DFT results

Experiment gives CrSe (P63/mmc) an ordered moment of 2.9 μB (powder, for Cr, in the basal plane, neutron diffraction). When NiAs-type CrSe is calculated with DFT (r2SCAN), the highest magnetic moment on any atom is 3.71 Bohr magnetons, the J$_{s}$ is 1.21 T, the absolute spin polarisation at the Fermi level is 100 % and the magnetic energy difference ΔE = E$_{other}$ − E$_{FM}$ (lowest-energy other order) is 28.4 meV per magnetic atom.